First-principles data

| crystal | space group | case | functional | E_form [eV per atom] | measured |
|---|---|---|---|---|---|
| monoclinic Mo1 Se1 Te1 | C2/m, no. 12 | - | rev-vdW-DF2 | -0.45 | - |
| Ba2SeS | R-3m | - | DFT-HSE06 | -2.30 | - |
| orthorhombic Ba2 Ge1 Ni2 P1 | Cmc21, no. 36 | - | DFT-r2SCAN | -0.78 | - |
| monoclinic Cu1 P3 Si2 | Cc, no. 9 | - | DFT-r2SCAN | -0.27 | - |
| Sc4Zr2Nb4GeC8 | P2/m | - | DFT-r2SCAN | -0.77 | - |
| TiGe | Pnma | - | DFT-r2SCAN | -0.63 | - |
| rhombohedral Mo1 O12 Sc6 | R-3, no. 148 | - | DFT-r2SCAN | -3.51 | - |
| trigonal Hg1 Li1 P2 Sn2 | P-3m1, no. 164 | - | DFT-r2SCAN | -0.20 | - |
| monoclinic F6 Li2 V1 | C2/m, no. 12 | - | r2SCAN+rVV10 | -3.21 | - |
| monoclinic Ga1 Mg8 Se12 Zn3 | Cm, no. 8 | - | DFT-r2SCAN | -1.19 | - |
| CsPt2Te3 | Pmmn | - | r2SCAN+rVV10 | -0.54 | - |
| rhombohedral Ca1 Mg2 Pd9 | R-3, no. 148 | - | DFT-r2SCAN | -0.43 | - |
| BeB2 | P-3m1 | - | DFT-r2SCAN | 0.08 | BeB2 (phase not stated): formation enthalpy = -15.5 kcal/mol (298 K) |
| cubic C4 Nb3 W1 | Pm-3m, no. 221 | - | r2SCAN+rVV10 | -0.43 | - |
| triclinic H3 Mo16 Ta2 Te24 | P-1, no. 2 | - | DFT-r2SCAN | -0.31 | - |
| hexagonal Ga3 Se7 W2 | P-6, no. 174 | - | vdW-DF-cx | -0.54 | - |
| monoclinic As2 Ba1 Ir1 | P21/m, no. 11 | - | DFT-r2SCAN | -0.80 | - |
| cubic As1 Ni1 S1 | P213, no. 198 | - | DFT-r2SCAN | -0.39 | - |
| Nb2Sn3C | P-3m1 | - | r2SCAN+rVV10 | -0.25 | - |
| Sr3HfGe2O9 | P-3m1 | - | DFT-r2SCAN | -2.86 | - |
| Hg2CdZnS4 | Pmm2 | - | DFT-r2SCAN | -0.54 | - |
| monoclinic S23 Zn24 | Cm, no. 8 | nonmagnetic calculation | DFT-r2SCAN | -0.92 | - |
| wolframite-type ZnWO4 | - | - | r2SCAN+rVV10 | -2.18 | formation enthalpy = -1231 kJ/mol (298 K, Kubaschewski's thermochemical tables) |
| Sc2AlN | C2/c | - | DFT-r2SCAN | -1.24 | - |